Within PBEsol, LaMnSbO6 (P312) (+2% biaxial strain in the (0001) plane) is found to have a lattice constant a of 5.225 Å, a lattice constant c of 5.066 Å, a density of 5.706 g/cm³, a mean distance to the nearest neighbour of 1.985 Å, a shortest distance from Mn to its first shell of neighbours of 1.916 Å and a longest distance from Mn to its first shell of neighbours of 1.916 Å.
Pt6CrP (No. 123) was studied in PBEsol+DMFT, where its largest lasting moment of a d shell in the paramagnet equals 3.883 μB and its largest instantaneous moment of a d shell equals 4.042 μB.
InLa6Se8 (No. 225) was studied in PET-OMat-S (machine-learned potential) (remark: without LO-TO splitting), where its highest zone-center phonon equals 173 cm-1.
Within r2SCAN, wurtzite magnesium sulphide (initialized in the wurtzite phase) is found to have a density of 2.063 g/cm³, a mean distance to the nearest neighbour of 2.450 Å, a lattice constant a of 4.028 Å, a lattice constant c of 6.456 Å and a shortest distance from Mg to another atom of 2.450 Å. In experiments on MgS (cubic, Fm-3m), the density is 2.68 g/cm³ (theoretical density).
Within TPSS, V4WIr5 (P4/mmm) is found to have a density of states within about 0.2 eV of the Fermi level of 0.974 states/eV per atom.
Within PBEsol, GaIn3Mn8Fe4 (No. 221) is found to have a magnetic moment of 1.90 μB/atom.
Ti2TaIr (Ama2) was studied in PET-MAD-S 1.6 (machine-learned potential), where its shear modulus (Hill average) equals 67.23 GPa, its Young's modulus (Hill average) equals 177.8 GPa, its Poisson's ratio (Hill average) equals 0.323, its longitudinal speed of sound in a polycrystal equals 4.607 km/s, its transverse speed of sound in a polycrystal equals 2.358 km/s and its elastic Debye temperature equals 311.5 K.
CuCs2BrCl6 (No. 139) (sheared by +3% between the [001] and [100] axes) was studied in r2SCAN (remark: doubtful), where its hole mass (harmonic mean over directions) equals 0.692 m_e.
Within optPBE-vdW, PdFe5Mn2 (No. 44) (remark: not the ground state) is found to have a magnetic moment of 0.43 μB/atom.
Mg8SeTe7 (No. 25) was studied in LDA, where its computed band gap equals 2.00 eV.
nickel(II) fluoride (No. 205) (in the unit cell of PdF2) was studied in PBEsol, where its largest spin moment on one atom equals 1.708 μB. In the lab, unstrained NiF2 (tetragonal, P42/mnm) shows an ordered moment of 2 μB (for Ni, 23 K).
carbon dioxide (No. 64) (at 0.5 GPa) was studied in LDA, where its bulk modulus equals 20 GPa. As measured, CO2 (Pa-3) at ambient pressure has a bulk modulus of 8 GPa (from measured speeds of sound).
BaAg2C2O6 (P-3) was studied in HSE06, where its computed smallest direct gap equals 4.790 eV.
PtMn3 (No. 223) was studied in LDA (remark: not the ground state), where its magnetic moment equals 0.15 μB/atom.
Within SOGGA11, Bi2CdBa2 (No. 36) is found to have a computed band gap of 0.30 eV.
Within PBEsol, MnPd (No. 123) is found to have a magnetic moment of 0.00 μB/atom.